{"compound": "BaSrCaFeO5", "space_group": "Imm2", "system": "at 2 GPa", "method": "PBEsol", "a-axis lattice constant [Å]": 3.753, "unit-cell parameter b [Å]": 5.742, "c [Å]": 11.11, "density [g/cm³]": 5.562, "mean nearest-neighbour distance [Å]": 2.101, "shortest Ba nearest-neighbour distance [Å]": 2.775}
{"compound": "Mo2SeTe3", "space_group": "Pm, #6", "system": "+3% uniaxial strain parallel to [100]", "method": "r2SCAN+D3(BJ)", "a-axis lattice constant [Å]": 6.487, "unit-cell parameter b [Å]": 3.359, "c [Å]": 6.882, "density [g/cm³]": 7.241, "mean nearest-neighbour distance [Å]": 2.641, "shortest Se nearest-neighbour distance [Å]": 2.494}
{"compound": "Ag2CdGeS2Te2", "space_group": "C2, #5", "method": "HSE06", "a-axis lattice constant [Å]": 13.51, "unit-cell parameter b [Å]": 5.977, "c [Å]": 5.963, "density [g/cm³]": 5.458, "mean nearest-neighbour distance [Å]": 2.459, "conventional unit-cell parameter β [deg]": 114.5}
{"compound": "Y6WO12", "space_group": "R-3, #148", "system": "+1.2% uniaxial strain parallel to [0001]", "method": "HSE06", "a-axis lattice constant [Å]": 9.713, "c [Å]": 9.421, "density [g/cm³]": 5.885, "mean nearest-neighbour distance [Å]": 2.087, "shortest W nearest-neighbour distance [Å]": 1.929, "longest W bond length in the first coordination shell [Å]": 1.929, "experiment": "unstrained Y6WO12 (Fm-3m): density 6000 kg/m³; unstrained Y6WO12 (R-3): a = 9.751, c = 9.309 Å (diffraction)"}